Calculated properties

Calculations on ScTiO in P4/nmm with DFT-HSE06 yield a computed band gap of 0.00 eV.
Calculations on Sr4PbSe5 in I4/m (on the lattice of Sr4PbS5) with HISS yield a computed band gap of 2.72 eV.
With PBEsol+DMFT, we obtain for tetragonal Nb$_2$Au in I4/mcm, #140 a computed band gap of 0.00 eV.
With OFR2, we obtain for Nb2CSb MAX phase in P63/mmc a computed band gap of 0.00 eV.
Calculations on cubic ZrO2 in Fm-3m with DD-r2SCANH yield a computed band gap of 5.55 eV. Experiment gives it a band gap of 5.8 eV (cubic fluorite, indirect).
With rVV10, we obtain for La2YCl3 in C2/m a computed band gap of 0.00 eV.
With SCAN, we obtain for tetragonal CuAl$_4$ in I4/mmm, #139 a computed band gap of 0.00 eV.
With AM05, we obtain for orthorhombic ScNbO$_4$ in Cmc2$_1$, #36 (+1.6% (001) biaxial strain) a computed band gap of 2.59 eV. Measurements on ScNbO4 (P2/c) find an optical gap of 4.8 eV (from a fit with excitons, not a Tauc plot, at room temperature, by diffuse reflectance, on a powder).
With HSE06+D3(BJ), we obtain for monoclinic Zr$_2$Te$_3$SeCl$_4$ in Cm, #8 a computed band gap of 0.95 eV.
Calculations on rhombohedral CoRhF$_6$ in R-3, #148 with DFT-HSE06 (remark: doubtful) yield a computed band gap of 1.23 eV.
With DFT-HSE06, we obtain for tetragonal NaAlSnS$_4$ in I-4, #82 a computed band gap of 3.89 eV.
With DFT-HSE06, we obtain for CaBe2P2 in P-3m1 (on the lattice of SrBe2P2) a computed band gap of 1.56 eV.
With DFT-HSE06, we obtain for monoclinic ordered Cd$_{0.5}$Hg$_{0.25}$Zn$_{0.25}$Te$_{0.25}$Se$_{0.5}$S$_{0.25}$ in Pm, #6 a computed band gap of 0.89 eV.
Calculations on tetragonal Zr$_4$PtAg in P4/mmm, #123 with DFT-HSE06 yield a computed band gap of 0.00 eV.
With HSEsol, we obtain for rhombohedral La$_3$Au$_3$BiSbPH$_3$ in R3, #146 a computed band gap of 0.55 eV.
Calculations on monoclinic CaYPt$_2$Cd in C2, #5 with DFT-r2SCAN yield a computed band gap of 0.00 eV.